formula  symmetry  system  lab value  functional  result
cubic VCo2Sb  Fm-3m, no. 225  -  -  r2SCAN, Reuss's bound at 300 K  Reuss bulk modulus at 300 K by r2SCAN 179.1 GPa
trigonal Al2GaAs3  P3m1, no. 156  temperature: 300  -  r2SCAN meta-GGA  lattice thermal conductivity along c at 300 K by the Boltzmann equation in r2SCAN 37.17 W/(m K)
Cs2HgSiTe4  C2/c  -  -  r2SCAN+rVV10  volume 40.9 Å³/atom
CaIn2Se4  Cccm  -  -  an optimally tuned hybrid (PBE-based)  tuned share of exact exchange at short range 32.4 %; spread of the Wannier function that it's tuned on 2.35 Å²
TiIn3  I4/mmm  -  -  G0W0@r2SCAN  lifetime of electrons at 2 eV by G0W0 3.9 fs; inelastic mean free path of electrons at 2 eV by G0W0 1.5 nm; inelastic mean free path of electrons at 5 eV by G0W0 1.3 nm; lifetime of holes at 2 eV by G0W0 5.4 fs; inelastic mean free path of holes at 2 eV by G0W0 4.9 nm
half-Heusler CoZrSb  -  -  -  r2SCAN with the gap of HSE06, with independent particles  film's extinction coefficient k at 365 nm 3.17; film's refractive index n at 365 nm 4.90
orthorhombic K6Ta3Nb3O24B4  Pmc21, no. 26  -  -  HSE06 hybrid DFT  calculated least direct gap 3.95 eV; calculated band gap with spin-orbit coupling 3.78 eV
orthorhombic Ti2HfN  Cmmm, no. 65  -  -  r2SCAN meta-GGA  shear modulus 102 GPa; Young's modulus 252 GPa
rhombohedral Cd4CeSr4LiAs7  R3m, no. 160  temperature: 300  -  HSE06 hybrid DFT  lattice thermal conductivity along c at 300 K by the Boltzmann equation in HSE06 1.36 W/(m K)
wurtzite carborundum  -  temperature: 300, bands: hse06, carriers: holes, doping: 19  -  strained cells' levels (r2SCAN, without spin-orbit coupling)  holes' deformation potential 4.6 eV
tetragonal Nb2TiHfC2N2  P4/mmm, no. 123  -  -  GGA-PBEsol  calculated band gap 0.00 eV
tetragonal antimony dioxide  P42/mnm, no. 136  -  -  r2SCAN, from the optical spectrum  plasma energy of the free electrons 4.05 eV
tetragonal AlBN2  I-42d, no. 122  -  -  r2SCAN meta-GGA  density 3.43 g/cm³; energy above competing phases 282 meV/atom; cohesive energy 6.06 eV/atom
BeAl2Si3O10  P-1  -  -  r2SCAN meta-GGA  formation energy -2.97 eV/atom
trigonal Ta4Ca5O15  P-3c1, no. 165  -  -  r2SCANh  electronic permittivity 4.06; lowest optical vibration at Γ -119 cm⁻¹; highest vibration at Γ, with the longitudinal shift 945 cm⁻¹
hexagonal HfSrS2  P63/mmc, no. 194  (10-10) surface plane  -  r2SCAN meta-GGA  work function 3.11 eV
tetragonal LaSrC4  I41/amd, no. 141  -  -  r2SCAN meta-GGA  contrast of the reflectance between polarisations at 633 nm 62 points; mean ε2 of the transitions between bands from 800 to 2500 nm 11.6; mean absorption of a small sphere in water from 700 to 1350 nm 35.0 μm² per μm³; mean absorption of a small sphere in water from 400 to 700 nm 15.8 μm² per μm³
trigonal Ga2ZnPt2  P-3m1, no. 164  -  -  r2SCAN meta-GGA  formation energy -0.63 eV/atom
monoclinic V4CdO11  C2/m, no. 12  (201) surface plane  -  r2SCAN meta-GGA  surface energy 0.48 J/m2
B-divanadium pentoxide  -  -  V2O5 (Pmmn): formation enthalpy -1550 kJ/mol, or -2.295 eV/atom (298 K, Kubaschewski thermochemical tables)  r2SCANh  formation energy -2.42 eV/atom
hexagonal NbRbS2  P-6m2, no. 187  -  -  r2SCAN+rVV10  volume 20.8 Å³/atom
tetragonal BaLiTe2  P4/nmm, no. 129  -  -  r2SCAN+rVV10  highest plasma frequency of any direction 5.26 eV; plasma frequency along a 5.26 eV; plasma frequency along b 5.26 eV; root-mean-square Fermi velocity 13.65 10⁵ m/s; resistivity times mean free path 36.3 10⁻¹⁶ Ω m²; resistivity times mean free path, along the best axis 24.3 10⁻¹⁶ Ω m²
rhombohedral NdB2C  R-3m, no. 166  -  -  linear response in r2SCAN  electron-phonon coupling λ in r2SCAN 0.61
tetragonal Bi4PbPd2  I4/mmm, no. 139  -  -  PBEsol with the coupling to phonons  Sommerfeld coefficient γ 13.81 mJ/(mol K²)